Simulation summary

## wurtzite GaN doped with Mg on 18.8% of cation sites and charge-compensated by vacancies on 6.25% of the N sites, relaxed lattice parameters and positions (zero stress), one Ga39Mg9N45 SQS, no configurational averaging
LDA results
remark: not checked against measurements
lattice parameter a: 3.210 Å
unit-cell edge c: 5.181 Å

## hexagonal Nb5Pt3O (space group #193)
r²SCAN results
lattice parameter a: 8.000 Å
unit-cell edge length c: 5.033 Å

## polar orthorhombic (Pca21) Hf0.5Zr0.5O2 with La on 3.12% of the cation sites, Al on 3.12% of the cation sites and compensating vacancies on 1.56% of the O sites, stress-free, one quasi-random Hf15Zr15LaAlO63 cell
PBEsol results
remark: not checked against measurements
lattice parameter a: 5.241 Å
b: 5.024 Å
unit-cell edge c: 5.075 Å

## tetragonal Hf2Pd2In (space group #127)
r²SCAN results
lattice parameter a: 7.497 Å
unit-cell edge length c: 3.369 Å

## rutile TiO2, (101) film at +2% biaxial strain, space group P1, the ideal rutile cell's axes
LDA results
remark: not checked against measurements; its symmetry isn't settled
lattice parameter a: 4.600 Å
lattice constant b: 4.643 Å
cell parameter along the c axis: 2.907 Å
V/Z: 31.02 Å³
maximum deviation from 90° of the angles between lattice vectors: 1.7 °

## scandium-doped wurtzite AlN (8.33% of cation sites), (0001) thin film under -2% biaxial strain, one quasirandom Al44Sc4N48 supercell
r²SCAN+rVV10 results
remark: not checked against measurements
lattice parameter a: 3.079 Å
unit-cell edge c: 5.055 Å

## Hf0.5Zr0.5O2 (polar orthorhombic Pca2₁) doped with La on 6.25% of the cation sublattice and charge-balanced by vacancies on 1.56% of O sites, (111) thin film under -2% biaxial strain, one quasirandom Hf15Zr15La2O63 supercell
r²SCAN results
remark: not checked against measurements
lattice parameter a: 5.250 Å
b: 5.055 Å
unit-cell edge c: 5.112 Å

## hexagonal Na2CdSn (space group #194)
r²SCAN results
lattice parameter a: 5.000 Å
unit-cell edge length c: 10.063 Å
measured: a = 4.99, c = 10.111 Å (X-ray diffraction)

## NiCo2S4 (space group Fd-3m)
r²SCAN results
lattice parameter a: 9.301 Å
measured: a = 9.392 Å (spinel)

## Ca and Zr co-doped wurtzite AlN (12.5% and 12.5% of cation sites, respectively), relaxed lattice parameters and positions (zero stress), one Al36Ca6Zr6N48 SQS, no configurational averaging
r²SCAN results
remark: not checked against measurements
lattice parameter a: 3.267 Å
unit-cell edge c: 5.090 Å

## wurtzite BeO with Mg on 50% of the cation sites, stress-free, one quasi-random Be24Mg24O48 cell
r²SCAN+rVV10 results
remark: not checked against measurements
lattice parameter a: 3.042 Å
unit-cell edge c: 4.530 Å

## Pca2_1 Hf0.5Zr0.5O2:(La,Ti) with 12.5% La and 6.25% Ti on the cation sublattice and 3.12% charge-compensating V_O on the O sublattice, relaxed lattice parameters and positions (zero stress), one Hf13Zr13La4Ti2O62 SQS, no configurational averaging
r²SCAN+rVV10 results
remark: not checked against measurements
lattice parameter a: 5.273 Å
b: 5.128 Å
unit-cell edge c: 5.145 Å

## layered hexagonal (held flat) Al0.83Sc0.17N with Lu on 12.5% of the cation sites, stress-free, one quasi-random Al34Sc8Lu6N48 cell
LDA results
remark: not checked against measurements
lattice parameter a: 3.414 Å
unit-cell edge c: 4.266 Å

## rocksalt AlN co-doped with 4.17% Ti on the cation sublattice and 4.17% C on the anion sublattice, relaxed lattice parameters and positions (zero stress), one Al46Ti2C2N46 SQS, no configurational averaging
r²SCAN+rVV10 results
remark: not checked against measurements
lattice parameter a: 4.054 Å

## YIr2Si2 (space group I4/mmm)
RPBE results
lattice parameter a: 4.1005 Å
unit-cell edge length c: 10.0376 Å
measured: a = 4.048 Å (ThCr2Si2-type (low-temperature polymorph), 300 K, powder XRD)

## wurtzite AlN:B with 16.7% cation substitution and B columns running along the c axis, Al40B8N48 cell at its equilibrium lattice parameters
PBEsol results
remark: not checked against measurements
lattice parameter a: 3.029 Å
unit-cell edge c: 4.823 Å

## wurtzite AlN with In on 12.5% of the cation sites and La on 12.5% of the cation sites, stress-free, one quasi-random Al36In6La6N48 cell
r²SCAN results
remark: not checked against measurements
lattice parameter a: 3.267 Å
unit-cell edge c: 5.222 Å

## Yb-substituted AlN in the layered hexagonal phase, kept flat, with Yb at 33.3% cation-site occupancy, relaxed lattice parameters and positions (zero stress), one Al32Yb16N48 SQS, no configurational averaging
r²SCAN results
remark: not checked against measurements
lattice parameter a: 3.500 Å
unit-cell edge c: 4.486 Å

## polar orthorhombic (Pca21) Hf0.5Zr0.5O2 with Mg on 3.12% of the cation sites and compensating vacancies on 1.56% of the O sites, (111) film at +3% biaxial strain, one quasi-random Zr16Hf15MgO63 cell
r²SCAN+rVV10 results
remark: not checked against measurements
lattice parameter a: 5.313 Å
b: 5.106 Å
unit-cell edge c: 5.116 Å

## wurtzite Al0.67Sc0.33N with Zn on 18.8% of the cation sites and compensating vacancies on 6.25% of the N sites, stress-free, one quasi-random Al23Sc16Zn9N45 cell
LDA results
remark: not checked against measurements
lattice parameter a: 3.316 Å
unit-cell edge c: 4.879 Å

## wurtzite AlN with Zn on 8.33% of the cation sites and Zr on 8.33% of the cation sites, stress-free, one quasi-random Al40Zn4Zr4N48 cell
LDA results
remark: not checked against measurements
lattice parameter a: 3.147 Å
unit-cell edge c: 4.974 Å

## periodic (001) heterostructure of alternating SrTiO3 and CaTiO3 perovskite layers, 1 and 1 cation planes in turn, stress-free, space group Pmc21, pseudocubic axes a ≤ b
r²SCAN+rVV10 results
remark: not checked against measurements
lattice parameter a: 3.865 Å
lattice constant b: 3.865 Å
cell parameter along the c axis: 3.848 Å
V/Z: 57.48 Å³
mean bridging-anion bond angle between neighbouring octahedra: 161.1 °
maximum deviation from 90° of the angles between lattice vectors: 0.2 °

## TiO2 (rutile), film of Cm symmetry, (111) orientation, epitaxially clamped to IrO2, axes of the rutile aristotype, a ≤ b convention
PBEsol results
remark: not checked against measurements; its symmetry isn't settled
lattice parameter a: 4.556 Å
lattice constant b: 4.556 Å
cell parameter along the c axis: 2.975 Å
V/Z: 30.84 Å³
maximum deviation from 90° of the angles between lattice vectors: 2.1 °

## Hf0.5Zr0.5O2 (polar orthorhombic Pca2₁) doped with Lu on 6.25% of the cation sublattice and charge-balanced by vacancies on 1.56% of O sites, relaxed lattice parameters and positions (zero stress), one Hf15Zr15Lu2O63 SQS, no configurational averaging
r²SCAN results
remark: not checked against measurements
lattice parameter a: 5.272 Å
b: 5.062 Å
unit-cell edge c: 5.101 Å

## zinc-blende-type GaN alloyed with Er at a cation fraction of 16.7%, relaxed lattice parameters and positions (zero stress), one Ga40Er8N48 SQS, no configurational averaging
PBEsol results
remark: not checked against measurements
lattice parameter a: 4.610 Å

## Ge-alloyed polar Pca2₁ Hf0.5Zr0.5O2 with Ge on 6.25% of cation sites, (111) thin film under -2% biaxial strain, one quasirandom Hf15Zr15Ge2O64 supercell
r²SCAN+rVV10 results
remark: not checked against measurements
lattice parameter a: 5.239 Å
b: 4.980 Å
unit-cell edge c: 5.018 Å

## gold
PBEsol results
lattice parameter a: 4.0826 Å
measured: a = 4.08 Å (fcc)

## Ca and Nb co-doped wurtzite GaN (33.3% and 16.7% of cation sites, respectively), relaxed lattice parameters and positions (zero stress), one Ga24Ca16Nb8N48 SQS, no configurational averaging
r²SCAN results
remark: not checked against measurements
lattice parameter a: 3.476 Å
unit-cell edge c: 5.353 Å

## layered hexagonal (held flat) Al0.67Sc0.33N with B on 16.7% of the cation sites, clamped to the wurtzite phase's (0001) plane at +3% biaxial strain, one quasi-random Al24Sc16B8N48 cell
r²SCAN+rVV10 results
remark: not checked against measurements
lattice parameter a: 3.315 Å
unit-cell edge c: 4.603 Å

## rhombohedral MgZr2 (space group #166)
r²SCAN results
hexagonal lattice constant a: 3.236 Å
cell dimension c referred to hexagonal axes: 23.329 Å

## anatase cell of 8 TiO2 units with 1 of its titanium atoms replaced by tellurium, stress-free, space group Cm, the ideal anatase cell's axes a ≤ b
PBEsol results
remark: not checked against measurements
lattice parameter a: 3.815 Å
lattice constant b: 3.825 Å
cell parameter along the c axis: 9.753 Å
V/Z: 35.56 Å³
maximum deviation from 90° of the angles between lattice vectors: 1.5 °

## rutile TiO2 with 1 Ga for Ti and 1 Sb for Ti in 8 formula units, lowest arrangement found, stress-free, space group Imm2, the ideal rutile cell's axes a ≤ b
LDA results
remark: not checked against measurements
lattice parameter a: 4.566 Å
lattice constant b: 4.566 Å
cell parameter along the c axis: 2.947 Å
V/Z: 30.73 Å³
maximum deviation from 90° of the angles between lattice vectors: 0.2 °